First-principles data

Measurements on MgO (Fm-3m) find a volume of 9.34 Å³/atom (diffraction). rVV10 gives magnesium oxide (MgO) a volume of 9.6 Å³ per atom.

Measurements on undoped Cl2NbS2 (C2/m) find a band gap of 1.89 eV (single crystal, 298 K, indirect, optical absorption). HSE06@PBE predicts that a neutral vacant Cl site (Va_Cl) in Cl2NbS2 (C2/m) (30-atom cell) (remark: doubtful) has a calculated widest gap near the Fermi level of 1.228 eV.

As measured, MgGeN2 (Pna21) has a band gap of 4.28 eV (film, optical transmittance). PBE0@PBE predicts that orthorhombic magnesium germanium nitride (Pna21) has a calculated band gap of 4.75 eV.

GGA-PBE gives the (010) surface plane of aluminum niobate (AlNbO4) (Cmmm) (9.7 Å film) (remark: doubtful: it includes the strain energy of another functional's geometry) a surface energy of 0.36 J/m².

GGA-PBE predicts that GaIn5P5Sb (P3m1) has an elastic constant C33 of 112.0 GPa, an elastic constant C44 of 24.85 GPa, a Poisson's ratio (Hill average) of 0.275 and a Vickers hardness (empirical estimate) of 4.410 GPa.

When Mg2Si (Fm-3m) is measured, the volume is 21.34 Å³/atom (diffraction). r²SCAN predicts that magnesium silicide (Mg2Si) (Fm-3m) has a volume of 21.1 Å³ per atom.

GGA-PBE gives S substituting for N (S_N) in w-boron nitride (1 in 36) a substitution energy of 8.47 eV.

Experiment gives Zn0.6Mg0.4O (alloy, wurtzite, P63mc) an optical gap of 4.35 eV (film, 298 K, approximate, excitonic absorption edge, barrier layers, optical transmittance). GGA-PBE gives the (100) surface of Mg2Zn3O5 (C2/m) (3.4 Å film) a calculated smallest direct gap of 1.883 eV.